formula	symmetry	case	theory	remark	result	observed
Ge₉Si₅	Cm, No. 8	P replacing Si (PSi) (site 2 of 5), 1 of 15 replaced	DFT (PBEsol)	doubtful	ΔE_sub 0.49 eV	-
InGaS2	R3m	sheet, 2 layers	DFT (LDA)	-	cleavage energy Ecl 0.19 J/m2	-
PbSbS₂Br	C2/m, No. 12	(100) face, 6.8 Å thick film	DFT (r2SCAN)	-	average nearest-neighbor distance ⟨dNN⟩ 2.636 Å; geometric slab thickness excluding atomic radii 5.788 Å; shortest interatomic distance d_min 2.343 Å	-
CsK3Ag4Ti2Te8	Amm2	-	DFT (r2SCAN)	-	average bond length from K to its 18 closest atoms 4.164 Å	-
ordered MoTe₁.₅S₀.₅	Cm, No. 8	-	revTPSS	-	calculated largest gap near EF 0.653 eV; calculated electronic gap between occupied and empty levels 0.653 eV	-
L10 PdAu	-	(110) face, 8.0 Å thick film	DFT (r2SCAN)	-	work function Φ 5.31 eV	-
ordered CdSe₀.₂Te₀.₈	R3m, No. 160	(11-20) face, 4.5 Å thick film	DFT (PBEsol)	-	calculated electronic band gap 1.95 eV	bulk CdSe0.2Te0.8 (alloy, F-43m): band gap = 1.43 eV (photoluminescence)
zinc-blende SiGe	F-43m	(110) surface, 21.8 Å film, hydrogen-capped	GLLB-SC	-	calculated electronic band gap 1.31 eV	Si0.5Ge0.5 (alloy, amorphous): optical gap = 1.45 eV (film, hydrogenated a-Si,Ge:H, about 50 at.% Ge, glow discharge, Tauc plot)
Ga3AsSb2	P3m1	(11-20) surface, 4.2 Å film	DFT (PBEsol)	-	VBM depth below vacuum 4.99 eV	-
As₂Se₃	P2₁/c, No. 14	-	SevenNet-0+D3(BJ) (machine-learned potential)	-	enthalpy of formation -0.13 eV/atom	formation enthalpy = -102.5 kJ/mol (monoclinic, 298.15 K)
ZrRuO₄	Cmmm, No. 65	Bi replacing Ru (BiRu), 1 of 4 replaced	DFT (LDA)	doubtful: the moment doesn't fit the electron count, so bands are partly filled on this k-mesh	calculated electronic gap between occupied and empty levels 0.000 eV	-
Li8SO3	Pm-3m	-	DFT (PBE)	doubtful: the cell and its end members may not have kept one structure	enthalpy of mixing ΔH_mix from the Fm-3m end members Li₂O and Li₂S 108.4 meV per atom	-